Computed values

DFT (PBEsol) run on orthorhombic ScZr₄Sn (Cmmm) finished: cell volume per atom = 21.9 Å³/atom
DFT-LDA run on tetragonal dipotassium monosulfide (P4₂/mnm) finished: cell volume per atom = 37.1 Å³/atom; vs observed: K2S (Fm-3m): volume = 33.65 Å³/atom (diffraction)
r2SCAN meta-GGA run on tetragonal Sr₂TiSnO₆ (I4/m) finished: cell volume per atom = 12.6 Å³/atom
r2SCAN meta-GGA run on orthorhombic germanium(IV) selenide (Fdd2) finished: relative permittivity εr (electronic contribution, averaged over directions) = 6.520, static refractive index n(0) averaged over directions = 2.553; vs observed: GeSe2 (phase not stated): refractive index = 2.65 (at 589 nm, least principal value)
DFT-LDA run on monoclinic Ga₂TeSe₂ (Cm) finished: heat of formation = -0.37 eV/atom
r2SCAN meta-GGA run on rhombohedral MgZnO₂ (R3̄m), ε_[0001] = +1.6%, uniaxial finished: mean transverse normal strain = -0.353 %
HSEsol run on rhombohedral nickel monoselenide (R3̄m), keeping the NiTe lattice finished: calculated band gap = 0.00 eV
DFT (PBEsol) run on monoclinic BeZnHgTe₃ (Cc) finished: heat of formation = -0.28 eV/atom
r2SCAN meta-GGA run on NbIn (P21/m) finished: electronic DOS in a window of about ±0.2 eV centered on the Fermi energy = 0.376 states/eV per atom, average electron speed at the Fermi level = 4.182 10⁵ m/s, isotropically averaged Drude plasma energy = 3.290 eV, ⟨ρλ⟩ (orientational average) = 23.50 10⁻¹⁶ Ω m²
r2SCAN+D3(BJ)-ATM run on tetragonal Ti₄Pt₄In₂BiSb (I4̄) finished: calculated direct band gap = 0.902 eV
r2SCAN meta-GGA run on triclinic RbPCl₃F (P1) (remark: doubtful) finished: effective mass of electrons = 1.98 m_0
DFT (PBEsol) run on trigonal Cd₅ZnS₅Se (P3m1) finished: elastic stiffness constant C13 = 44.37 GPa, elastic stiffness constant C33 = 101.8 GPa, elastic stiffness constant C44 = 15.80 GPa, ν (Hill average) = 0.363, polycrystalline P-wave velocity = 4.182 km s⁻¹, vt (polycrystal) = 1.938 km s⁻¹
DFT (PBEsol) run on trigonal Y₃AsTe₂ (P3̄m1) finished: elastic stiffness constant C33 = 98.11 GPa, elastic stiffness constant C44 = 60.04 GPa, ν (Hill average) = 0.274, polycrystalline P-wave velocity = 4.451 km s⁻¹, vt (polycrystal) = 2.483 km s⁻¹, ΘD (elastic) = 275.6 K
DFT (PBEsol) run on orthorhombic Ca₂RuIrGaSi (Pmm2), shear strain of +4.5% between the [010] and [100] directions (remark: without LO-TO splitting) finished: highest-frequency Γ mode without LO–TO splitting = 365 cm⁻¹
HSE06 hybrid DFT run on Sc4AuZn3 (P4/mmm) finished: calculated band gap = 0.00 eV
HSE06 hybrid DFT run on monoclinic TiTa₂C₃ (C2/m) finished: electronic DOS in a window of about ±0.4 eV centered on the Fermi energy = 0.238 states/eV per atom
r2SCAN meta-GGA run on chalcopyrite CuInS2 (I-42d), +2% biaxial strain in the (001) plane finished: cell volume per atom = 21.5 Å³/atom; vs observed: unstrained CuInS2 (I-42d): volume = 21.20 Å³/atom (diffraction)
r2SCAN meta-GGA run on tetragonal PdIn₂ (I4/mcm) (remark: without LO-TO splitting) finished: highest-frequency Γ mode without LO–TO splitting = 196 cm⁻¹
HSE06 hybrid DFT run on orthorhombic vanadium(IV) selenide (Pnma) finished: calculated band gap = 0.00 eV
DFT (PBEsol) run on rhombohedral NaLi₂BiBr₆ (R3) (remark: without LO-TO splitting) finished: highest-frequency Γ mode without LO–TO splitting = 245 cm⁻¹
DFT (PBEsol) run on orthorhombic hafnium monosilicide (Cmcm) finished: electronic DOS in a window of about ±0.2 eV centered on the Fermi energy = 0.251 states/eV per atom
rMS-RPBEl run on hexagonal SiSn (P6̄m2) finished: cell volume per atom = 27.6 Å³/atom
HSE06 hybrid DFT run on orthorhombic cadmium hafnate (Cmcm) finished: heat of formation = -2.48 eV/atom
DFT (PBEsol) run on D019 Fe₃Ga (P6₃/mmc), +1.6% strain along the [0001] axis, no transverse cell relaxation finished: net spin moment = 1.62 Bohr magnetons per atom
r2SCAN meta-GGA run on hexagonal NiAl₂ (P6̄2m), keeping the IrAl₂ lattice finished: electronic DOS in a window of about ±0.2 eV centered on the Fermi energy = 0.376 states/eV per atom
r2SCAN meta-GGA run on orthorhombic CGe₂Si₅ (Pmm2) finished: heat of formation = 0.22 eV/atom
HSE06 hybrid DFT run on phi-AgIn₂ (I4/mcm), at 2 GPa finished: min. optical phonon freq. at Γ (imag. as negative) = 55.61 cm⁻¹
r2SCAN meta-GGA run on hexagonal CrSn₂ (P6₂22) (remark: not the ground state; without LO-TO splitting) finished: highest-frequency Γ mode without LO–TO splitting = 135 cm⁻¹
HSE06 hybrid DFT run on orthorhombic Cs₂K₃ClI₄ (Immm) finished: frequency of the highest optical mode at Γ in the computed cell = 133.7 cm⁻¹
optB86b-vdW run on orthorhombic TaTiN₂ (Pmma) finished: heat of formation = -1.40 eV/atom
HISS run on tetragonal Sr₂Ca (I4/mmm) (remark: doubtful: the average over energy may be far from the value at the Fermi level itself, and can even change the other way) finished: electronic DOS in a window of about ±0.2 eV centered on the Fermi energy = 0.954 states/eV per atom
BLYP run on tetragonal MgHgTe₂ (P4̄m2), (001) plane strained biaxially by -1% finished: cell volume per atom = 37.5 Å³/atom